Formula	Symmetry	experiment	Functional	Atomic volume [Å3/atom]
CuCo$_{6}$Fe$_{4}$Zr	No. 123	-	GGA-PBE	12.2
SnHf$_{4}$B$_{4}$S	No. 187	-	GGA-PBE	13.7
CsAsO$_{3}$	No. 57	-	r²SCAN+rVV10	18.4
Ni$_{2}$Mg$_{4}$SiO$_{8}$	No. 139	-	r²SCAN+U	9.5
wurtzite ZnSe	-	volume 22.39 Å³/atom (diffraction)	r²SCAN	22.8
Cu$_{4}$ScB	No. 160	-	r²SCAN	11.8
LiPO$_{3}$	No. 39	LiPO3 (P21/c): volume 11.91 Å³/atom (diffraction)	r²SCAN	11.9
ThBiO$_{3}$F	No. 129	-	r²SCAN	14.8
Li5Fe3F12	P1	-	r²SCAN+U	10.1
Fe$_{2}$MnS$_{4}$	No. 7	-	HSE06	22.4
ReMg$_{4}$N$_{5}$	No. 79	-	GGA-PBEsol	10.2
Rb2GeF6	P-3m1	volume 15.61 Å³/atom (diffraction)	r²SCAN	15.7
TaF5	I4/mmm	TaF5 (C2/m): volume 14.23 Å³/atom (diffraction)	r²SCAN+rVV10	14.8
ZnSc2S4	Fd-3m	-	r²SCAN+rVV10	20.4
MgH2	Pmmm	MgH2 (P42/mnm): volume 10.27 Å³/atom (diffraction)	r²SCAN	12.9
AuTlF$_{2}$	No. 140	-	HSE06	21.2
WVC$_{2}$	No. 160	-	r²SCAN	9.7
FeKF$_{3}$	No. 140	FeKF3 (Pm-3m): volume 13.98 Å³/atom (diffraction)	r²SCAN	13.8
Ag5Pb2O6	C2/m	Ag5Pb2O6 (P-31m): volume 15.13 Å³/atom (diffraction)	r²SCAN	15.7
wurtzite-derived MoZn$_{3}$N$_{4}$	-	volume 12.33 Å³/atom (295 K, diffraction)	GGA-PBE	12.4
MnBiO$_{3}$	No. 15	-	GGA-PBE	12.5
CsAsF$_{6}$	No. 216	-	r²SCAN	23.2
CrReB	P4/mbm	-	r²SCAN	10.5
UMgBa$_{2}$O$_{6}$	No. 225	-	r²SCAN+U	14.8